{"compound": "GeSb₄SnTe₈", "space_group": "P1̄, triclinic", "system": "neutral Ge antisite on the Sb site (site 2 of 2), 28-atom cell, μi = μi(pure element)", "method": "MACE-MPA-0 (machine-learned potential)", "E_form [eV]": 0.04}
{"compound": "InN₂Sc", "system": "(112̄0)-oriented slab, thickness of about 7 Å, with substitution of the outermost Sc by Y", "method": "GGA-PBE", "ionization potential (IP) [eV]": 4.14}
{"compound": "(112̄0) Al₄AuPd surface", "space_group": "R3̄m, rhombohedral", "system": "8.5 Å thick film", "method": "GGA-PBE", "surface energy [J m-2]": 1.20}
{"compound": "(010) GaInS₃ surface", "space_group": "Cm, monoclinic", "system": "5.7 Å thick film", "method": "HSE06@PBE", "conduction band minimum below the vacuum level [eV]": 4.43}
{"compound": "(101) Cu₂Se₂Tl surface", "space_group": "I4/mmm, tetragonal", "system": "7.3 Å thick film", "method": "GGA-PBE", "electronic DOS in a window of about ±0.2 eV centered on the Fermi energy [states/eV per atom]": 0.390}
{"compound": "HfN₈Zr₇", "space_group": "I4/mmm, tetragonal", "method": "rSCAN", "electronic DOS in a window of about ±0.4 eV centered on the Fermi energy [states/eV per atom]": 0.314}
{"compound": "Si₂Sn", "space_group": "Imm2, orthorhombic", "method": "r²SCAN", "computed min. direct gap [eV]": 0.875}
{"compound": "(100) AsCaFe₂P surface", "space_group": "I4mm, tetragonal", "system": "7.7 Å thick film", "method": "SevenNet-l3i5 (machine-learned potential)", "surface energy [J m-2]": 1.17}
{"compound": "Mo₄Nb₂Ti", "space_group": "Cm, monoclinic", "system": "Sn substituting for Nb (14-fold site), 1 of 8 replaced", "method": "GGA-PBEsol", "electronic DOS in a window of about ±0.4 eV centered on the Fermi energy [states/eV per atom]": 0.784}
{"compound": "A15 Nb3Al", "space_group": "Pm-3n", "method": "TPSS", "electronic DOS in a window of about ±0.4 eV centered on the Fermi energy [states/eV per atom]": 1.286}
{"compound": "Al₃Th", "space_group": "P6₃/mmc, hexagonal", "method": "MACE-MPA-0 (machine-learned potential)", "ΔHf [eV per atom]": -0.42, "lab value": "formation enthalpy = -26.7 kcal/mol (298 K)"}
{"compound": "hcp cobalt", "space_group": "P6₃/mmc, hexagonal", "method": "SevenNet-l3i5 (machine-learned potential)", "volume per atom [A^3/atom]": 10.8, "lab value": "volume = 11.08 Å³/atom (diffraction)"}
{"compound": "L12 Ni₃Pd", "space_group": "Pm3̄m, cubic", "method": "GGA-PBE", "net magnetization [Bohr magnetons per atom]": 0.62, "lab value": "Ni0.75Pd0.25 (alloy, Fm-3m): saturation moment per atom = 0.59 μB"}
{"compound": "(112̄0) CdHgS₂ surface", "space_group": "P3m1, trigonal", "system": "4.1 Å thick film", "method": "GGA-PBEsol", "ionization potential (IP) [eV]": 5.90}
{"compound": "GeSi₃", "space_group": "Cm, monoclinic", "method": "r²SCAN", "volume per atom [A^3/atom]": 20.7}
{"compound": "Cd₄S₃Te", "space_group": "P4̄3m, cubic", "system": "As substituting for S, 1 of 12 replaced", "method": "GGA-PBEsol", "computed largest gap near EF [eV]": 0.307, "computed E_LUMO − E_HOMO [eV]": 0.000}